Calculated properties

* ScAgAlSn (Pmmm): PET-OMat-S (machine-learned potential) bulk modulus 75 GPa
* KLu2NbO6 (C2/m): PBEsol static relative permittivity 17.7
* M-YTaO4 (C2/c), at 1.5 GPa: MACE-MPA-0 (machine-learned potential) minimum optical phonon frequency ω_min at the Γ point (imaginary modes negative) 108.2 cm⁻¹
* Ti3Ni2Ga (P4/mmm): PBEsol D(E) averaged from about 0.2 eV below to about 0.2 eV above EF 1.083 states/eV per atom, polycrystalline shear modulus in the Voigt-Reuss-Hill approximation 47.00 GPa, Young's modulus (Voigt–Reuss–Hill average) 127.6 GPa, elastic constant C11 187.0 GPa, elastic constant C12 123.2 GPa, elastic constant C13 130.5 GPa
* Ca3Ag2 (P-3m1): LDA mean atomic volume 27.0 Å³/atom
* AgGa3As2Te2 (P-4m2): HSE06 calculated density 5.614 g/cm3, ⟨dNN⟩ 2.559 Å, a 4.145 Å, lattice parameter c 12.43 Å, Ag-site bond length averaged over the 4 nearest neighbours 2.776 Å
* CdSnSiO5 (C2/c), -0.8% uniaxial strain parallel to [001]: HSEsol computed min. direct gap 4.136 eV
* In2SbS (P4/mmm): HISS elastic constant C33 124.0 GPa, elastic constant C44 29.47 GPa, Voigt-Reuss-Hill Poisson ratio ν_VRH 0.278, polycrystalline longitudinal sound velocity 4.176 km s⁻¹, polycrystalline transverse sound velocity 2.317 km s⁻¹, Debye temperature derived from elastic moduli 263.3 K
* LiMgTlO3 (Imm2): MACE-MPA-0+D3(BJ) (machine-learned potential) bulk modulus 98 GPa
* cobalt digermanide (CoGe2) (Cmce), (001)-plane biaxial strain: -0.75%: r2SCAN D(E) averaged from about 0.4 eV below to about 0.4 eV above EF 0.382 states/eV per atom, E_strained − E_unstrained 1.478 meV per atom, avg. in-plane stress (+ = tension) -2.276 GPa
* CeSnO4 (P4/mmm), (001)-plane biaxial strain: -1.5%: rev-vdW-DF2 mean atomic volume 12.5 Å³/atom
* HfVSi2O7 (C2): PBEsol total magnetic moment per atom 0.27 μB/atom
* Y2Co2Ga (Immm): SevenNet-0 (machine-learned potential) minimum optical phonon frequency ω_min at the Γ point (imaginary modes negative) 101.7 cm⁻¹
* Ti5Ru (Cmmm), +1% uniaxial strain parallel to [100]: r2SCAN+SOC mean atomic volume 16.3 Å³/atom
* BaCdSn (P63/mmc): r2SCAN minimum optical phonon frequency ω_min at the Γ point (imaginary modes negative) 32.20 cm⁻¹
* Ba2LaSbO6 (Fm-3m): r2SCAN (remark: without LO-TO splitting) highest Γ-point phonon frequency 756 cm⁻¹
* TiNbIr6 (P4/mmm): OFR2 formation energy per atom -0.71 eV atom⁻¹
* PdMn8 (I4/mmm), keeping the PdNi8 lattice: HSE06 (remark: doubtful: it relaxed to a cell whose proportions differ from the given one's by over 8%) computed band gap Eg 0.00 eV
* Hf2Ir2BiSb (P-4m2): B3PW91 computed min. direct gap 1.167 eV
* In2GaAl2N5 (R3m): r2SCAN calculated density 5.574 g/cm3, ⟨dNN⟩ 1.946 Å, a 3.277 Å, lattice parameter c 40.69 Å, N-site bond length averaged over the 4 nearest neighbours 2.020 Å
* rutile tin dioxide: PET-OMAD-S (machine-learned potential) polycrystalline shear modulus in the Voigt-Reuss-Hill approximation 46.97 GPa, Young's modulus (Voigt–Reuss–Hill average) 129.8 GPa, elastic constant C11 186.7 GPa, elastic constant C12 185.9 GPa, elastic constant C13 136.5 GPa, elastic constant C33 387.4 GPa [experiment: shear modulus 98 GPa (polycrystal, ultrasonic), Young's modulus 263 GPa (298 K), C11 261.7 GPa (single crystal), C12 177.2 GPa (single crystal), C13 155.5 GPa (cassiterite (rutile structure), 298 K), C33 449.6 GPa (cassiterite (rutile structure), 298 K)]
* Ca3S2Se (P-3m1): HSE06 computed band gap Eg 3.14 eV
* In6BiSbTe4 (C2/m): HSEsol computed band gap Eg 0.00 eV
* ordered Cs2S0.5Se0.5 (P4/mmm): PET-OMat-S (machine-learned potential) (remark: without LO-TO splitting) highest Γ-point phonon frequency 140 cm⁻¹
* HfZrGe2O8 (I-4m2), (100)-plane biaxial strain: +1.5%: PET-OMat-S (machine-learned potential) mean atomic volume 12.2 Å³/atom
* YInI4 (C2/m): r2SCAN+rVV10 (remark: without LO-TO splitting) highest Γ-point phonon frequency 176 cm⁻¹
* ZB gallium arsenide: SG4 (remark: without LO-TO splitting) highest Γ-point phonon frequency 265 cm⁻¹ [experiment: highest zone-centre phonon 268.2 cm⁻¹ (far-infrared ellipsometry)]
* Be2Mg2SeTe3 (R3m): r2SCAN minimum optical phonon frequency ω_min at the Γ point (imaginary modes negative) 31.44 cm⁻¹, average ε∞ 5.677, mean long-wavelength refractive index 2.383, extraordinary minus ordinary refractive index -0.040
* Mo2PtCu (Pmm2): EAM (force field) bulk modulus 128 GPa
* CaOCl (C2/m): PBEsol+D3 (remark: without LO-TO splitting) highest Γ-point phonon frequency 884 cm⁻¹
* Pt2CoAl3 (P4/mmm), -0.75% uniaxial strain parallel to [110]: HSE06 minimum optical phonon frequency ω_min at the Γ point (imaginary modes negative) 50.09 cm⁻¹
* BeHgS2 (Pmc21): SCAN+rVV10 mean atomic volume 19.1 Å³/atom